SeZn [No. 186], at the lattice parameters of ZnS | SevenNet-0 (machine-learned potential) | Hill shear modulus: 15.42 GPa | Young's modulus (Voigt–Reuss–Hill average): 44.12 GPa | elastic stiffness constant C11: 125.6 GPa | elastic stiffness constant C12: 99.92 GPa | elastic stiffness constant C13: 88.63 GPa | elastic stiffness constant C33: 146.6 GPa; vs measured: unstrained SeZn (F-43m): shear modulus 29.1 GPa, Young's modulus 67 GPa (polycrystal, standard CVD)